Calculated properties

Within rVV10, YAgS2 [C2] is found to have a computed minimum vertical band gap of 2.235 eV.
Within DFT (r2SCAN), Ba2Cd2O2SeTe [P3m1] is found to have a theoretical density of 5.694 g/cc, a mean nearest-neighbour (NN) spacing of 2.405 Å, a cell length a of 4.385 Å and a c-axis lattice parameter of 12.93 Å.
Within DFT (r2SCAN), LiScSe2 [R-3m] is found to have a directionally averaged hole effective mass (harmonic mean) of 0.418 m0.
In3AlN2Sb2 [Pmm2] was studied in DFT (PBEsol), where its E_f equals 0.1 eV/atom.
Within DFT (LDA), Ga3NAs2 [P3m1] is found to have a N(E) within ~0.2 eV of EF of 0.098 states/eV per atom.
beta-Sn [I41/amd] (-0.8% biaxial strain in the (100) plane) was studied in DFT (LDA), where its N(E) within ~0.2 eV of EF equals 0.437 states/eV per atom, its average vF equals 13.32 10⁵ m/s, its total energy per atom referenced to zero strain equals 0.928 meV atom⁻¹ and its mean in-plane stress (negative in compression) equals -0.724 GPa.
Within DD-RSH-CAM+SOC, Tl4AgBr3I2 [C2/m] is found to have a computed minimum vertical band gap of 3.434 eV.
AgSnCl3 [P1] was studied in SevenNet-l3i5+D3(BJ) (machine-learned potential) (remark: without LO-TO splitting), where its highest phonon wavenumber at q = 0 (without LO–TO splitting) equals 234 1/cm.
Within DFT (LDA), delafossite ScCuO2 [R-3m] is found to have a computed minimum vertical band gap of 2.167 eV. Measurements on it find an optical gap of 3.88 eV (3-layer polytype, powder, UV-vis absorption spectra).
Hf3SSe4Te [P3m1] (uniaxial strain ε = -0.5% along [11-20]) was studied in r²SCAN+D3(BJ), where its mean atomic volume equals 26 A^3/atom.
Li2ZnSi [F-43m] was studied in PET-OMat-S (machine-learned potential), where its arithmetic mean of the Voigt and Reuss shear moduli equals 42.21 GPa, its VRH-averaged elastic modulus E equals 101.7 GPa, its C11 equals 87.73 GPa, its C12 equals 42.34 GPa, its C44 equals 63.90 GPa and its polycrystalline Poisson's ratio ν (Hill average) equals 0.205.
ZnGaSbTe [R3m] was studied in MS1, where its computed band gap Eg equals 0.6 eV.
Within DFT (r2SCAN), Mg3PI3 [Pm] is found to have a static relative permittivity of 7.
BiInS3 [R-3] was studied in DFT (PBEsol), where its electron band mass equals 0.26 m0.
AlSnS2 [R-3m] was studied in PET-OMAD-S (machine-learned potential), where its mean atomic volume equals 21 A^3/atom.
beta-TaNO [P2_1/c] was studied in DFT (r2SCAN), where its static relative permittivity equals 25.